First-principles data

AlFeRuRe (space group F4̄3m) was studied in MACE-MPA-0 (machine-learned potential), where its V/N equals 13.6 Å3/atom.

Within rev-vdW-DF2, WTaS₂Se₂ (space group Pm) is found to have a V/N of 20.0 Å3/atom.

Pt₄Co₃Fe₂ (space group C2/m) was studied in DFT (PBEsol), where its V/N equals 12.9 Å3/atom.

Within DFT (PBEsol), SbIn₃Te₆ (space group P2₁/m) is found to have a V/N of 32.4 Å3/atom.

Within DFT (PBEsol), PtCo₂ (space group Cmcm) (parallel spins) is found to have a V/N of 12.1 Å3/atom.

C₄H₆Cl₁₀Ge₄ (space group P1̄) (under uniaxial strain of -0.5% in the [010] direction) was studied in DFT-LDA, where its V/N equals 17.4 Å3/atom.

Within HSE06 hybrid DFT, SiSn (space group I4̄) (-1.6% equibiaxial strain in (001)) is found to have a V/N of 26.2 Å3/atom.

Cu₄TlRbCl₄I₂ (space group Pm) was studied in r2SCAN meta-GGA, where its V/N equals 26.3 Å3/atom.

Within HSE06 hybrid DFT, InB₄N₅ (space group I4̄) is found to have a V/N of 7.3 Å3/atom.

Within r2SCAN meta-GGA, HgSb₂SeSCl₂ (space group Cm) is found to have a V/N of 29.0 Å3/atom.

Within OFR2, SbAl₃N₂P₂ (space group P3m1) is found to have a V/N of 15.6 Å3/atom.

scandium sesquisulfide (space group Fddd) was studied in MACE-MPA-0 (machine-learned potential), where its V/N equals 21.4 Å3/atom.

WSeTe (space group P1̄) (chemically ordered, C2/m) was studied in rev-vdW-DF2, where its V/N equals 23.8 Å3/atom.

TiWRu3Co2Ni (space group I212121) (at 4 GPa) was studied in DFT (PBEsol), where its V/N equals 12.4 Å3/atom.

Within HISS, TiWPb₂O₆ (space group C2/m) is found to have a V/N of 12.3 Å3/atom.

MoW₃O₁₂ (space group Pmmm) was studied in WC, where its V/N equals 13.9 Å3/atom.

Within DFT (PBEsol), InTa₈ (space group I4/mmm) is found to have a V/N of 18.1 Å3/atom.

vanadium(III) fluoride (space group Pm3̄m) (parallel spins) was studied in DFT (PBEsol), where its V/N equals 14.1 Å3/atom. When VF3 (R-3c) is measured, the volume is 12.95 Å³/atom (diffraction).

La4As2SbBi (space group P2/m) was studied in PET-OMAD-S (machine-learned potential), where its V/N equals 31.8 Å3/atom.

WTi₂ZrC₄ (space group C2/m) was studied in r2SCAN+D3(BJ)+SOC, where its V/N equals 10.7 Å3/atom.

BaCu2SnGe (space group I4mm) (-1.2% biaxial strain in the (001) plane) was studied in DFT (PBEsol), where its V/N equals 21.0 Å3/atom.

Within DFT (PBEsol), SrNaSb (space group P6₃/mmc) (under uniaxial strain of -0.5% in the [11̄00] direction) is found to have a V/N of 30.8 Å3/atom.

Within r2SCAN meta-GGA, WNbB₂ (space group P1) (P1-ordered, unlike-pair fraction 55%) is found to have a V/N of 10.8 Å3/atom.

Ni₃Pd₂PtMnFe (space group Pm) (pressurized to 3 GPa) was studied in DFT (PBEsol), where its V/N equals 12.5 Å3/atom.

V₂ZrN (space group Cmmm) was studied in DFT (PBEsol), where its V/N equals 13.1 Å3/atom.

Within EAM (force field), W2NiAl3 (space group R-3m) (remark: doubtful: it relaxed to a cell whose proportions differ from the given one's by over 8%) is found to have a V/N of 15.3 Å3/atom.

Within DFT (PBEsol), CdPbSTe (space group I4̄m2) is found to have a V/N of 26.7 Å3/atom.

Within r2SCAN meta-GGA, ZrHfN₂O (space group I4mm) is found to have a V/N of 17.5 Å3/atom.

ReHf₂S₃Se₃ (space group Cm) (+0.5% equibiaxial strain in (001)) was studied in rVV10, where its V/N equals 22.5 Å3/atom.

Within r2SCAN meta-GGA, Fe₃CrZr₄ (space group P4/mmm) (remark: doubtful: the cell isn't fully relaxed) is found to have a V/N of 16.7 Å3/atom.

Within MACE-MPA-0 (machine-learned potential), chalcopyrite ZnSnN2 (space group I-42d) is found to have a V/N of 14.0 Å3/atom.

Within PET-MAD-S 1.6 (machine-learned potential), HgZnSe2 (space group Cm) (-1.5% uniaxial strain along [11-20]) is found to have a V/N of 26.0 Å3/atom.